Simulation summary

r2SCAN meta-GGA run on orthorhombic SrGa2S4 (strontium gallium sulfide) (space group Cccm) finished: bulk modulus = 39 GPa
r2SCAN+U run on Sr4Fe3O10 (space group I4/mmm) finished: bulk modulus = 145 GPa
r2SCAN meta-GGA run on TiFe6Ge6 (space group P6/mmm) finished: bulk modulus = 142 GPa
r2SCAN meta-GGA run on Na2Ti3O7 (space group P21/m) finished: bulk modulus = 105 GPa
r2SCAN meta-GGA run on Gd3(BO3)S3 (space group P-1) finished: bulk modulus = 99 GPa
r2SCAN+U run on rhombohedral CrF3 (chromic fluoride) (space group R-3c) finished: bulk modulus = 45 GPa [experiment: bulk modulus 29.2 GPa]
r2SCAN+rVV10 run on K2S (space group Fm-3m) finished: bulk modulus = 21 GPa
r2SCAN meta-GGA run on ZnSc2O4 (space group Fd-3m) finished: bulk modulus = 165 GPa
r2SCAN meta-GGA run on sillenite TiBi12O20 finished: bulk modulus = 61 GPa
r2SCAN+rVV10 run on orthorhombic Rb2Te2 (space group Pbam) finished: bulk modulus = 17 GPa
r2SCAN meta-GGA run on rhombohedral GaFe (space group R-3m) finished: bulk modulus = 129 GPa
r2SCAN meta-GGA run on rhombohedral BaHfB2O6 (space group R-3c) finished: bulk modulus = 100 GPa
r2SCAN+rVV10 run on monoclinic SrC4H4O6·H2O (space group P21) finished: bulk modulus = 28 GPa
r2SCAN meta-GGA run on L21 TiCo2Si finished: bulk modulus = 218 GPa
r2SCAN+U run on Mn2FeNbO6 (space group R3) finished: bulk modulus = 167 GPa
r2SCAN+rVV10 run on LiRh2Bi (space group Fm-3m) finished: bulk modulus = 149 GPa
r2SCAN+rVV10 run on monoclinic sodium yttrium chloride finished: bulk modulus = 25 GPa
r2SCAN meta-GGA run on rhombohedral NbTa2Ti2C5 (space group R3m) finished: bulk modulus = 300 GPa
r2SCAN meta-GGA run on orthorhombic Au2PdTi (space group Pmmn) finished: bulk modulus = 173 GPa
r2SCAN meta-GGA run on tetragonal CuNi9V2 (space group P4/mmm) finished: bulk modulus = 229 GPa
r2SCAN+U+rVV10 run on trigonal CoAs2O6 (space group P-31m) finished: bulk modulus = 176 GPa
r2SCAN meta-GGA run on orthorhombic NbZr2H6 (space group Immm) finished: bulk modulus = 152 GPa
r2SCAN+rVV10 run on tetragonal indium(II) telluride (space group I4/mcm) finished: bulk modulus = 26 GPa [experiment: bulk modulus 28.7 GPa (high-pressure diffraction)]
r2SCAN meta-GGA run on rhombohedral Ba2O3H2 (space group R-3m) finished: bulk modulus = 32 GPa